According to GGA-PBEsol, SnPbGe2Se4 (space group P4/mmm) has a volume of 24.8 A^3/atom.
At the GGA-PBEsol level, cubic Eu4Se3S (space group Pm-3m) shows a volume of 25.7 A^3/atom.
Experimentally, AgTi (P4/mmm) has a volume of 17.17 Å³/atom (diffraction). According to MACE-MPA-0 (machine-learned potential), gamma-CuTi-type AgTi has a volume of 17.6 A^3/atom.
Experiment gives AgGaSe2 (I-42d) a volume of 24.26 Å³/atom (diffraction). At the revPBE+D3(BJ) level, chalcopyrite AGSe shows a volume of 25.2 A^3/atom.
At the PET-MAD-S 1.6 (machine-learned potential) level, orthorhombic BiTlCl4 (space group Cmmm) shows a volume of 35.8 A^3/atom.
According to PBE+D3(BJ), monoclinic HfSSe (space group P2/m) has a volume of 22.9 A^3/atom.
Experiment gives Sn5Li2 (P4/mbm) a volume of 23.56 Å³/atom (diffraction). At the GGA-PBEsol level, tetragonal Sn5Li2 (space group P4/mbm) shows a volume of 22.9 A^3/atom.
According to MACE-MPA-0 (machine-learned potential), monoclinic Bi2TlCsO4 (space group C2) has a volume of 26.6 A^3/atom.
At the MACE-MPA-0 (machine-learned potential) level, cubic Ag3Al (space group Pm-3m) shows a volume of 17.2 A^3/atom.
According to PET-OMat-S (machine-learned potential), rhombohedral Fe3Co3LiSiGe3 (space group R3m) has a volume of 12.3 A^3/atom.
In experiments on La2Sb (I4/mmm), the volume is 32.32 Å³/atom (diffraction). According to GGA-PBE, tetragonal La2Sb (space group I4/mmm) has a volume of 32.9 A^3/atom.
As measured, PdRb2C2 (P-3m1) has a volume of 26.30 Å³/atom (diffraction). At the GGA-PBEsol level, trigonal PdRb2C2 (space group P-3m1) shows a volume of 25.7 A^3/atom.